First-principles data

Task: estimate the rVV10 result for zirconium trisulfide [P2$_{1}$/m].
Answer: calculated largest eigenvalue gap in the neighborhood of the Fermi level 1.161 eV and calculated occupied-unoccupied gap 1.161 eV
In experiments on ZrS3 (P21/m), the band gap is 2.0 eV (roughly, at an unstated temperature).

Task: estimate the DFT-PBEsol result for Al$_{2}$GaIn$_{2}$As$_{5}$ [Imm2].
Answer: calculated bandgap energy 0.52 eV

Task: estimate the DFT-HSE06 result for Mn substituting for Cr in RbCdCrCl6 [P312] (1 in 6).
Answer: calculated largest eigenvalue gap in the neighborhood of the Fermi level 2.071 eV, calculated occupied-unoccupied gap 2.071 eV, total magnetic moment per cell 19 μ_B and largest on-site spin moment 3.858 μ_B

Q: What does optB88-vdW give for the (1 1 0) surface of Sn$_{2}$Pb$_{3}$SeTe$_{4}$ [I4/mmm] (d$_{slab}$ = 12.6 Å)?
A: The conduction band minimum below the vacuum level is 3.83 eV.

Q: What does DFT-PBEsol give for the (0 1 0) surface of Mo$_{3}$Nb$_{2}$Ta [Amm2] (d$_{slab}$ = 6.4 Å)?
A: The E$_{surf}$ is 3.45 J/m².

Q: What does r²SCAN-L give for V4Cr [R-3m]?
A: The DOS within ~0.2 eV of E$_{F}$ is 1.388 states/eV per atom.

Task: estimate the PET-OMat-S (machine-learned potential) result for neutral Ga$_\text{Sb}$ (site 1 of 2) in ordered GaAs$_{0.625}$Sb$_{0.375}$ [P$\bar{4}$] (relative to the pure elements, supercell of 32 atoms).
Answer: formation energy 1.17 eV

Task: estimate the DFT-r2SCAN result for the (11$\bar{2}$0) surface of Ti$_{4}$SiC$_{2}$Sb [P$\bar{6}$m2] (d$_{slab}$ = 4.7 Å).
Answer: work function Φ 3.73 eV

Task: estimate the GAM result for a neutral Sb vacancy (site 4 of 6) in Ga5Al3As2Sb6 [Pm] (32-atom cell).
Answer: calculated occupied-unoccupied gap 0.000 eV

Task: estimate the DFT-PBEsol result for S$_\text{P}$ (site 2 of 2) in ordered GaP$_{0.75}$Sb$_{0.25}$ [I$\bar{4}$2m] (substituted fraction x = 1/12).
Answer: calculated largest eigenvalue gap in the neighborhood of the Fermi level 0.811 eV and calculated occupied-unoccupied gap 0.000 eV

Task: estimate the DFT (LDA) result for an isolated sheet of ordered MgBr$_{0.5}$I$_{1.5}$ [Pm] (number of layers: 2) (remark: doubtful).
Answer: m$_{e}$* 0.31 mₑ

Task: estimate the DFT-HSE06 result for stannite copper cadmium germanium selenide [I$\bar{4}$2m] (remark: doubtful).
Answer: calculated largest eigenvalue gap in the neighborhood of the Fermi level 0.862 eV
Measurements on it find a band gap of 1.29 eV (α, stannite type).

Q: What does DFT-PBEsol give for neutral O$_\text{i}$ in Ni$_{3}$Pd$_{3}$Fe$_{2}$ [Pmmm] (32-atom simulation cell)?
A: The DOS within ~0.4 eV of E$_{F}$ is 0.924 states/eV per atom, the spin polarization near E$_{F}$ is -58.26 %, the total magnetic moment per cell is 37.07 μ_B and the largest on-site spin moment is 3.111 μ_B.

Task: estimate the DFT-HSE06 result for HgAg$_{2}$GeTeSSe$_{2}$ [P1].
Answer: calculated bandgap energy 0.58 eV

Q: What does DFT-PBEsol give for the (11$\bar{2}$0) surface of BiSrCsBr$_{6}$ [P312] (d$_{slab}$ = 15.3 Å)?
A: The calculated min. direct gap is 2.980 eV.

Q: What does DFT-r2SCAN give for the (100) surface of Cs2NbSeCl5 [I4mm] (10.9 Å film)?
A: The E$_{surf}$ is 0.11 J/m².

Q: What does DFT-r2SCAN give for the (11$\bar{2}$0) surface of Co$_{2}$Rh$_{3}$Ru [P3m1] (d$_{slab}$ = 7.9 Å)?
A: The DOS within ~0.2 eV of E$_{F}$ is 1.207 states/eV per atom, the spin polarization near E$_{F}$ is -6.45 % and the largest on-site spin moment is 2.196 μ_B.

Q: What does EAM (force field) give for NiPtFe$_{2}$ [R$\bar{3}$m]?
A: The elastic stiffness constant C$_{44}$ is 39.51 GPa, the ν (Hill average) is 0.377, the longitudinal wave velocity of the polycrystalline aggregate is 4.125 km s⁻¹, the transverse wave speed c$_{T}$ in a polycrystalline solid is 1.835 km s⁻¹ and the Debye temperature from elastic constants is 269.5 K.

Task: estimate the DFT-PBEsol result for Br$_\text{Se}$ in Nb$_{5}$Se$_{4}$ [I4/m] (substituted fraction x = 1/12).
Answer: substitutional energy 1.48 eV

Q: What does DFT-HSE06 give for neutral H$_\text{i}$ in PdKCsH$_{4}$ [I$\bar{4}$m2] (56-atom simulation cell)?
A: The greatest distance moved by any host atom is 0.130 Å.

Q: What does DFT-HSE06 give for a (11$\bar{2}$0)-oriented slab of PtY$_{2}$Te (approximately 10 Å thick, indexed in the ordered unit cell, with Pd on the outermost Pt sites)?
A: The calculated bandgap energy is 0.00 eV.

Task: estimate the r²SCAN+rVV10 result for an isolated sheet of Th$_{2}$S$_{2}$SeH$_{2}$ [R$\bar{3}$m] (number of layers: 3) (remark: doubtful).
Answer: harmonic mean of the directional hole effective masses 0.967 mₑ

Task: estimate the DFT-PBEsol result for the (110) surface of ScAg8Zn2 [C2/m] (4.0 Å film).
Answer: work function Φ 4.42 eV

Q: What does SG4 give for neutral V$_\text{Ba}$ (next to 12 Ba and 2 Ca) in ordered Ba$_{0.75}$Ca$_{0.25}$ [P4/mmm] (32-atom simulation cell)?
A: The DOS within ~0.4 eV of E$_{F}$ is 1.600 states/eV per atom.

Task: estimate the HSE06+D3(BJ) result for neutral Mo$_\text{i}$ in MoWS$_{3}$Se [Cm] (36-atom simulation cell) (remark: doubtful).
Answer: calculated largest eigenvalue gap in the neighborhood of the Fermi level 0.468 eV

Q: What does DFT-PBEsol give for neutral V$_\text{Ti}$ (6-fold site) in ZnTi$_{3}$C$_{2}$ [P6$_{3}$/mmc] (48-atom simulation cell)?
A: The DOS within ~0.4 eV of E$_{F}$ is 0.585 states/eV per atom.

Q: What does DFT-r2SCAN give for BSi$_{2}$P [I$\bar{4}$2d]?
A: The a-axis lattice constant is 4.966 Å, the lattice parameter c is 9.862 Å, the mass density is 2.675 g/cc, the nearest-neighbor distance averaged over all atoms is 2.085 Å and the shortest interatomic distance is 2.015 Å.

Task: estimate the DFT (LDA) result for Ag$_\text{Pb}$ (site 2 of 3) in CdPb$_{6}$Te$_{7}$ [I4/mmm] (substituted fraction x = 1/12).
Answer: calculated occupied-unoccupied gap 0.000 eV

Task: estimate the DFT (LDA) result for neutral Bi$_\text{As}$ in Sc$_{4}$PAsBi$_{2}$ [P2/m] (32-atom simulation cell).
Answer: DOS within ~0.4 eV of E$_{F}$ 0.329 states/eV per atom

Task: estimate the DFT-r2SCAN result for the (1 0 0) surface of neptunium diarsenide [P4/nmm] (d$_{slab}$ = 9.8 Å).
Answer: DOS within ~0.2 eV of E$_{F}$ 0.647 states/eV per atom, spin polarization near E$_{F}$ 44.88 % and largest on-site spin moment 3.590 μ_B

Task: estimate the DFT-PBEsol result for the (11$\bar{2}$0) surface of AgAu$_{3}$ [P$\bar{6}$m2] (d$_{slab}$ = 4.3 Å) (remark: doubtful).
Answer: work function Φ 5.16 eV

Task: estimate the DFT-r2SCAN result for chalcopyrite cadmium germanium arsenide [I$\bar{4}$2d].
Answer: shear modulus (VRH average) 30.86 GPa, VRH Young's modulus 79.29 GPa, elastic stiffness constant C$_{11}$ 92.42 GPa, elastic stiffness constant C$_{12}$ 46.09 GPa, elastic stiffness constant C$_{13}$ 48.72 GPa and elastic stiffness constant C$_{33}$ 81.23 GPa
Measurements on CdGeAs2 (I-42d) find a shear modulus of 29.5 GPa, a Young's modulus of 74 GPa, a C11 of 98 GPa (single crystal), a C12 of 60.5 GPa (single crystal), a C13 of 59.7 GPa (tetragonal, single crystal, 298 K) and a C33 of 86.6 GPa (single crystal).